Computed values

CoCu [P-3m1], at 10 GPa
functional: PBEsol
net spin moment: 0.75 μ_B/atom

MnZnGa4O8 [F-43m]
functional: TASK
calculated band gap: 2.45 eV

ThCr2Si2-type SmCo2P2, +0.8% uniaxial strain parallel to [001]
functional: PBEsol
average strain perpendicular to the loading direction: -0.202 %

Mg2Hg2S3Te [R3m]
functional: HSE06
calculated band gap: 0.64 eV

tetragonal Mn3Ga
functional: PBEsol
remark: not the ground state
net spin moment: 1.16 μ_B/atom
observed: saturation moment per atom 0.25 μB (tetragonal D0_22, approximate value)

TbMnSb2 [P4/nmm], +2.4% (001) biaxial strain
functional: HSE06
net spin moment: 1.61 μ_B/atom

Ce2CuO4 [I4/mmm]
functional: r2SCAN
DOS within ~0.2 eV of E_F: 0.516 states/eV per atom
spin polarization ratio near the Fermi energy: 86.69 %
largest single-site spin moment (m_max): 0.696 μB

CrPt5P [P4/mmm], AFM, alternating (100) planes
functional: PBEsol
volumetric mass density: 16.93 g/cm^3
⟨d_NN⟩: 2.523 Å

Ta2MoCrN4 [P-6m2]
functional: SevenNet-l3i5 (machine-learned potential)
formation energy: -0.57 eV/atom

BaCaSbH [P63mc]
functional: optB88-vdW
softest optical mode frequency at q = 0 (negative if unstable): 45.36 1/cm

ordered In0.5Ga0.5S [P3m1], in the InGaSe2 lattice
functional: rev-vdW-DF2
elastic stiffness coefficient c13: 0.97 GPa
elastic stiffness coefficient c33: 6.51 GPa
elastic stiffness coefficient c44: 5.21 GPa
Hill-averaged Poisson ratio: 0.136

rutile SnO2 [P42/mnm], +0.8% uniaxial strain parallel to [110]
functional: HSE06
calculated band gap: 2.88 eV
observed: unstrained SnO2 (rutile, P42/mnm): band gap 3.8 eV (powder, UV-vis-NIR diffuse reflectance)

PtTa2S2Se4 [P3m1]
functional: RPA@r²SCAN
formation energy: -0.53 eV/atom

Ba2GeO4 [Ama2]
functional: PBEsol+D3(BJ)
remark: doubtful: it includes the strain energy of another functional's geometry
formation energy: -2.53 eV/atom

SiCl4 [I-43m], at a pressure of 2 GPa
functional: r²SCAN0
calculated E_g (direct): 8.518 eV

Fe2Co2Pd3 [R3m], +1.6% (0001) biaxial strain
functional: EAM (force field)
E(ε) − E(0): 6.216 meV/atom
mean in-plane normal stress in the tension-positive convention: 4.619 GPa

C16H11BrO [P21/c], at a pressure of 0.5 GPa
functional: LDA
reciprocal of the direction-averaged inverse hole effective mass: 4.261 m_e

BaSrCa2Bi2O [I4mm]
functional: SCAN
effective mass of electrons: 0.17 m_e

CaGaSbS [R3m]
functional: LDA
remark: doubtful
reciprocal of the direction-averaged inverse hole effective mass: 0.135 m_e

Cr2CdC [R3m]
functional: HISS
remark: doubtful: the cell isn't fully relaxed
net spin moment: 1.67 μ_B/atom

C18H14O2S2 [P-1]
functional: SevenNet-l3i5+D3(BJ) (machine-learned potential)
formation energy: -0.08 eV/atom

Hg7Se6Te [R3m], at a pressure of 0.5 GPa
functional: Stillinger-Weber (force field)
V/N: 28.6 Å^3/atom

LaPtGa2 [Cmmm]
functional: PET-OMat-S (machine-learned potential)
G_VRH: 34.94 GPa
polycrystalline Young's modulus (Hill): 92.49 GPa
Hill-averaged Poisson ratio: 0.323
longitudinal wave velocity of the polycrystalline aggregate: 3.845 km/s
transverse elastic wave velocity in the polycrystal: 1.964 km/s
Debye temperature from elastic constants: 234.9 K

Ru2As2TeSe [P-1], at 2 GPa
functional: r²SCAN0
calculated band gap: 2.51 eV

HfWTi3C5 [R3m]
functional: LAK
DOS within ~0.2 eV of E_F: 0.199 states/eV per atom

Cs2MgMnAg2S4 [C222]
functional: PBEsol
reciprocal of the direction-averaged inverse hole effective mass: 1.952 m_e
largest single-site spin moment (m_max): 4.090 μB
median energy of optical transitions: 5.446 eV

CdBrI [P63mc], at 4 GPa
functional: rev-vdW-DF2
V/N: 28.6 Å^3/atom

SrCu3Ge4O12 [Im-3]
functional: revTPSS
remark: doubtful
effective mass of electrons: 4.49 m_e

Ta6O [C2/m], at a pressure of 9 GPa
functional: r2SCAN
longest center-to-vertex distance in the O coordination polyhedron: 2.289 Å
ΔV/V: -3.744 %

Ti5Se3S [Cm]
functional: optB88-vdW
DOS within ~0.2 eV of E_F: 0.776 states/eV per atom

BaPbMnO4 [Fmm2], on the lattice of BaCaMnO4
functional: HSE06
calculated band gap: 1.15 eV

Zr3IrCoNiAl3 [P-62c]
functional: r²SCAN+rVV10
remark: doubtful: it includes the strain energy of another functional's geometry
formation energy: -0.75 eV/atom